Computed values

the study of adsorption in HSE06+D4 (starting from r²SCAN's structures) gives the (001) surface of HfV2O6 in C2/m an E_ads of OH (HSE06+D4) of 0.00 eV.
r²SCAN+rVV10 predicts that tetragonal K4HfTe4 in P42/nmc, tetragonal has a calculated band gap of 2.72 eV.
r²SCAN+rVV10 predicts that the orthorhombic AgSbTe(010) surface in Pnma, orthorhombic (remark: perhaps lowered by a distortion) has a surface energy σ of 0.42 J m⁻².
r2SCAN meta-GGA predicts that the orthorhombic Th3Ru(010) surface in Cmcm, orthorhombic has an adsorption energy of H2O calculated with the r²SCAN functional of -0.64 eV, an adsorption energy of NH3 calculated with the r²SCAN functional of -0.70 eV and an adsorption energy of H2O relative to that of NH3 at the r²SCAN level of 0.058 eV.
r2SCAN meta-GGA gives cubic Ta7Mo in Im-3m, cubic a V/N of 17.7 Å3/atom.
HSE06 hybrid DFT gives tetragonal Ba3Er2O5Te in P4/mmm, tetragonal (remark: 4f levels left out) a calculated band gap of 3.07 eV.
HSE06 hybrid DFT gives CdZnSeS in R3m a calculated smallest direct band-gap energy Eg,dir of 1.63 eV and a calculated band gap in the presence of spin-orbit coupling of 1.50 eV. As measured, Cd0.5Zn0.5S0.5Se0.5 (wurtzite, P63mc) has a band gap of 2.43 eV (film, 300 K, optical transmission).
r²SCAN+rVV10 predicts that tetragonal Ca2OTe in P4/nmm, tetragonal has a bulk elastic modulus of 59 GPa.
r2SCAN meta-GGA gives rhombohedral LiInO2 in R-3m, rhombohedral a V/N of 10.9 Å3/atom.
r2SCAN meta-GGA predicts that rhombohedral Ti2Nb2C3 in R-3m, rhombohedral has a V/N of 11.8 Å3/atom.
r2SCAN meta-GGA gives dilute-limit Sn incorporation in hexagonal Ru2B3 in P63/mmc, hexagonal a Sn solution energy E_sol of 5.16 eV, an E_sol(Sn) at the solubility limit of 5.25 eV, a volume change per Sn solute atom of 18.4 Å^3 and an E_bind(Sn–vac) of 0.36 eV.
DFT-LDA predicts that hexagonal Nb2Mo2AlC3 in P63/mmc, hexagonal has a density ρ of 7.60 g/cm³, an E_hull (compound itself excluded from the hull) of 18 meV per atom and a density of states at the Fermi level of 0.49 per eV per atom.
r2SCAN meta-GGA gives cubic CoSi26C27 in F-43m, cubic an enthalpy of formation of -0.23 eV per atom.
the study of adsorption in HSE06+D4 (starting from r²SCAN's structures) gives the orthorhombic GaAl4Sb5(010) surface in Imm2, orthorhombic an E_ads of CO (HSE06+D4) of -0.71 eV.
HSE06 hybrid DFT predicts that trigonal BaInIO6 in P312, trigonal has a calculated band gap of 4.19 eV.
r2SCAN meta-GGA predicts that V_Zn (q = 0) in monoclinic MgZn2Se3 in Cc, monoclinic (under zinc-rich conditions) has an E_f of 4.09 eV.